Simulation summary

formula & symmetry & system & theory & remark & result & observed \\
\hline
TaO$_2$I & Cmcm, no. 63 & temperature: 300 & r²SCAN+rVV10 & - & lattice thermal conductivity in r2SCAN with dispersion forces at 300 K in the best direction 20.6 W/(m K); mean lattice thermal conductivity with one isotope of each element at 300 K by the Boltzmann equation in r2SCAN 12.66 W/(m K); share of the heat-carrying phonons' scattering that is by four-phonon collisions at 300 K by the Boltzmann equation in r2SCAN 12 %; free path beyond which half of the heat is carried at 300 K by the Boltzmann equation in r2SCAN 41.4 nm; lattice thermal conductivity along a at 300 K by the Boltzmann equation in r2SCAN 20.58 W/(m K); lattice thermal conductivity along b at 300 K by the Boltzmann equation in r2SCAN 1.32 W/(m K) & - \\
MoZn9 & P-3m1 & - & DFT-r2SCAN & - & energy of formation 0.00 eV per atom & - \\
HfO$_5$Cl$_2$ & C222, no. 21 & - & GW (G0W0 from r²SCAN) & - & calculated band gap 5.82 eV & - \\
Cs2KAsO4 & Imm2 & - & DFT-r2SCAN & - & electronic permittivity 2.57; lowest optical vibration at Γ 39 cm⁻¹; highest vibration at Γ, with the longitudinal shift 831 cm⁻¹; mean frequency of the polar vibrations 106 cm⁻¹; ions' part of the static permittivity 4.5 & - \\
MnCs$_2$Te$_2$ & Ibam, no. 72 & - & r²SCAN+rVV10 & - & density 4.47 g/cm³; energy above competing phases -33 meV/atom; cohesive energy 3.12 eV/atom & - \\
BaS$_2$ & C2/c, no. 15 & - & DFT-HSE06 & without LO-TO splitting & top optical phonon 491 cm⁻¹ & BaS2 (C2/c): highest zone-centre phonon 474 cm⁻¹ (nanostructure, Raman) \\
Ba2CdZn & Fm-3m & - & linear response in PBEsol & - & electron-phonon coupling λ 0.50 & - \\
AuSr$_2$Sb & Fm$\bar{3}$m, no. 225 & - & DFT-HSE06 & - & calculated band gap 0.88 eV & - \\